Computed values

1. In3YB4O12 (space group #155), under 16 GPa pressure: HSE length of lattice vector a 9.683 Å, lattice constant c 7.609 Å, density 5.391 g/cm^3, average nearest-neighbor distance 1.504 Å, average distance from the In site to its 6 nearest neighbors 2.089 Å
2. AlBN2 (space group P3m1), +0.75% biaxial strain in the (0001) plane: GGA-PBEsol length of lattice vector a 2.872 Å, lattice constant c 4.653 Å, density 3.287 g/cm^3, average nearest-neighbor distance 1.645 Å, smallest first-neighbour distance of boron 1.518 Å, longest B bond length in the first coordination shell 1.518 Å
3. BiBr3 (space group P21/c), -0.5% uniaxial strain along [010]: rev-vdW-DF2 length of lattice vector a 6.849 Å, length of lattice vector b 12.33 Å, lattice constant c 7.163 Å, density 5.250 g/cm^3, average nearest-neighbor distance 2.890 Å, smallest first-neighbour distance of bismuth 2.888 Å
4. Mo3TiSe6Te2 (space group #44), +1.5% (010) biaxial strain: r2SCAN+D3(BJ) length of lattice vector a 3.442 Å, length of lattice vector b 26.04 Å, lattice constant c 6.006 Å, density 6.567 g/cm^3, average nearest-neighbor distance 2.573 Å, smallest first-neighbour distance of titanium 2.550 Å
5. PbInCa (space group #194), under 2 GPa pressure: r²SCAN length of lattice vector a 5.217 Å, lattice constant c 6.969 Å, density 7.322 g/cm^3, average nearest-neighbor distance 3.168 Å, average distance from the Pb site to its 3 nearest neighbors 3.012 Å
6. triclinic CaGe2O5, -0.75% (001) biaxial strain: HSE length of lattice vector a 5.415 Å, length of lattice vector b 5.479 Å, lattice constant c 6.910 Å, density 4.867 g/cm^3, average nearest-neighbor distance 1.831 Å, smallest first-neighbour distance of oxygen 1.742 Å; vs measured: CaGe2O5 (P-1): c = 6.862 Å (powder X-ray diffraction, on the paper's own axes); unstrained CaGe2O5 (phase not stated): density = 4.86 g/cm³
7. C10F8 (space group #14): r2SCAN+D3(BJ) (remark: doubtful: two programs disagree under rVV10) length of lattice vector a 9.121 Å, lattice constant c 8.733 Å
8. ordered In4BiAs0.5P1.5 (space group #6): r²SCAN length of lattice vector a 6.979 Å, length of lattice vector b 3.994 Å, lattice constant c 12.85 Å, density 7.090 g/cm^3, average nearest-neighbor distance 2.808 Å, interaxial angle β in the conventional cell 100.3 °
9. Ti2ZrN3 (space group #139), uniaxial strain ∥ [110]: -2.25%: r²SCAN length of lattice vector a 3.075 Å, lattice constant c 13.19 Å, density 6.099 g/cm^3, average nearest-neighbor distance 2.090 Å, smallest first-neighbour distance of zirconium 2.144 Å, longest Zr bond length in the first coordination shell 2.231 Å
10. double perovskite strontium aluminum niobate, uniaxial strain ∥ [111]: +1.2%: HSE length of lattice vector a 7.788 Å, density 5.500 g/cm^3, average nearest-neighbor distance 2.089 Å, smallest first-neighbour distance of strontium 2.740 Å, longest Sr bond length in the first coordination shell 2.774 Å, average lateral strain -0.255 %; vs measured: unstrained Sr2AlNbO6 (Fm-3m): a = 7.786 Å (experimental cell edge)
11. ZnPb2S2Se (space group #36): r²SCAN length of lattice vector a 12.03 Å, length of lattice vector b 9.217 Å, lattice constant c 6.255 Å, density 5.964 g/cm^3, average nearest-neighbor distance 2.472 Å, smallest first-neighbour distance of lead 2.672 Å
12. Zn2Rh3Y3Mg (space group #38): r²SCAN length of lattice vector a 3.911 Å, length of lattice vector b 12.45 Å, lattice constant c 7.150 Å, density 6.968 g/cm^3, average nearest-neighbor distance 2.721 Å